Crystal & Space group & System & expt. & Theory & Remark & Result \\
\hline
Re$_2$Te$_3$S & - & sheet & - & DFT-PBEsol & - & formation energy -0.07 eV per atom \\
strontiofluorite (SrF$_2$) & - & - & volume = 16.26 Å³/atom (diffraction) & PBEsol+D3(BJ) & - & volume 15.7 Å³ per atom \\
RuWO5 & Amm2 & +3.38% shear strain between [010] and [001] & - & AM05 & - & density of states within about 0.2 eV of the Fermi level 0.246 states/eV per atom \\
RuFe3N & C2 & - & - & DFT-HSE06 & - & net magnetic moment 1.80 μB per atom \\
cubic BaZrO$_3$ & Pm$\bar{3}$m & - & - & PET-OMAD-S (machine-learned potential) & - & bulk modulus 153 GPa \\
rhombohedral GeSi$_3$C$_6$ & R3m & under an applied pressure of 8 GPa & - & rev-vdW-DF2 & - & lattice constant a 2.781 Å; lattice constant c 42.62 Å; density 3.996 g/cm³; mean distance to the nearest neighbour 1.727 Å; shortest distance from Si to its first shell of neighbours 1.797 Å; longest distance from Si to its first shell of neighbours 2.348 Å \\
monoclinic Pt$_2$PdNiSi$_4$ & Pm & - & - & MACE-MPA-0 (machine-learned potential) & - & shear modulus (Hill average) 67.26 GPa; Young's modulus (Hill average) 177.4 GPa \\
SnSeTe & - & sheet & - & DFT-PBEsol & - & density of states within about 0.2 eV of the Fermi level 0.686 states/eV per atom \\
MoCl$_3$ & - & sheet, +2.4% in-plane biaxial strain & - & DFT-PBE & - & calculated band gap 0.19 eV \\
4H-ZnS & P63mc & - & volume = 19.81 Å³/atom (4-layer polytype, diffraction) & RPBE & - & volume 21.0 Å³ per atom \\
orthorhombic In$_2$AlSbAs$_2$ & Imm2 & - & - & PBEsol+D3(BJ) & - & formation energy -0.13 eV per atom \\
NaCl-type GaAs & - & - & GaAs (cubic, F-43m): density = 5.35 g/cm³ & DFT-r2SCAN & - & density 6.347 g/cm³; mean distance to the nearest neighbour 2.665 Å; lattice constant a 5.329 Å; shortest distance from Ga to another atom 2.665 Å \\
L10 NiFe & P4/mmm & (001) biaxial strain, ε = -0.5% & unstrained NiFe (alloy, Fm-3m): ordered moment = 2.6 μB (for Fe, neutron diffuse scattering) & DFT-r2SCAN & - & density of states within about 0.2 eV of the Fermi level 0.580 states/eV per atom; mean Fermi velocity 5.402 10⁵ m/s; spin polarisation near the Fermi level -55.94 %; largest spin moment on one atom 2.902 μB; energy relative to the unstrained cell 0.376 meV/atom; mean in-plane stress, positive in tension -1.523 GPa \\
orthorhombic WVO$_4$ & Cmmm & (010) plane strained biaxially by +1%, remaining dimensions unchanged & - & DFT-PBE & - & mean distance to the nearest neighbour 1.980 Å; shortest distance from O to its first shell of neighbours 1.955 Å; longest distance from O to its first shell of neighbours 2.028 Å \\
tetragonal VAu$_4$ & I4/m & - & - & PET-OMat-S (machine-learned potential) & not the ground state & volume 17.1 Å³ per atom \\
orthorhombic BiOI & Pnma & - & BiOI (P4/nmm): volume = 24.16 Å³/atom (diffraction) & r2SCAN+D3(BJ) & - & volume 25.6 Å³ per atom \\
rhombohedral InGa$_4$P$_3$As$_2$ & R3m & (10$\bar{1}$0) biaxial strain, ε = +1% & - & DFT-PBEsol & - & hole mass (harmonic mean over directions) 0.128 m_e; energy relative to the unstrained cell 1.950 meV/atom; mean in-plane stress, positive in tension 1.494 GPa \\
hexagonal InGaTe$_2$ & P$\bar{6}$m2 & - & - & DFT (LDA) & - & formation energy -0.29 eV per atom \\
tetragonal GeSiO$_4$ & P$\bar{4}$2$_1$m & - & - & DFT-PBEsol & - & lowest optical phonon at the zone centre (negative if imaginary) 185.5 cm⁻¹; mean electronic relative permittivity 3.892; long-wavelength refractive index (mean over directions) 1.973; birefringence (extraordinary less ordinary index) 0.070 \\
3C-SiC & F$\bar{4}$3m & (001) plane strained biaxially by +4.5%, remaining dimensions unchanged & unstrained SiC (β (cubic, diamond-type), F-43m): band gap = 2.2 eV & DFT (LDA) & - & calculated band gap 0.96 eV \\
cubic Laves phase ZrIr$_2$ & - & - & - & WC & - & density of states within about 0.2 eV of the Fermi level 0.937 states/eV per atom \\
rhombohedral CuMgSe$_2$ & R3m & - & - & DFT-PBEsol & - & volume 22.8 Å³ per atom \\
hexagonal CaGa$_2$ & P6$_3$/mmc & (0001) biaxial strain, ε = +2% & - & PET-OMat-S (machine-learned potential) & without LO-TO splitting & highest zone-center phonon frequency 223 cm⁻¹ \\
VSSe & - & sheet, on the lattice of MoSSe & - & DFT-r2SCAN & - & mean distance to the nearest neighbour 2.399 Å; height between the outermost atoms 3.193 Å; mean distance from the V site to its 6 nearest neighbours 2.425 Å \\